{"compound": "HfZr₂Ti₂N₅", "space_group": "R3m, No. 160", "method": "PBEsol", "lattice parameter a [Å]": 3.119, "c [Å]": 38.21, "ρ_calc [g/cc]": 8.149, "average nearest-neighbor distance [Å]": 2.191, "smallest first-neighbour distance of nitrogen [Å]": 2.137, "largest N–ligand distance in the first coordination shell [Å]": 2.280}
{"compound": "K₂W₃O₉", "space_group": "P-3m1, No. 164", "method": "MACE-MPA-0 (machine-learned potential)", "cell volume per atom [Å3/atom]": 13.5}
{"compound": "CdS", "space_group": "F-43m, No. 216", "system": "in the CdSe lattice", "method": "PBE", "Poisson's ratio νH in the Hill approximation": 0.230, "longitudinal wave velocity of the polycrystalline aggregate [km s⁻¹]": 3.576, "polycrystalline shear wave velocity [km s⁻¹]": 2.117, "Debye temperature derived from elastic moduli [K]": 225.1, "expt.": "unstrained CdS (P63mc): longitudinal speed of sound 4.5 km/s (300 K), transverse speed of sound 1.8 km/s (300 K), Debye temperature 215 K (from elastic constants, low-temperature limit, T = 0); unstrained CdS (hexagonal, P63mc): Poisson's ratio 0.38 (polycrystal, 293 K)"}
{"compound": "CdTeMoO6", "space_group": "P-421m", "method": "PET-OMat-S+D3(BJ) (machine-learned potential)", "cell volume per atom [Å3/atom]": 14.2, "expt.": "volume 14.05 Å³/atom (diffraction)"}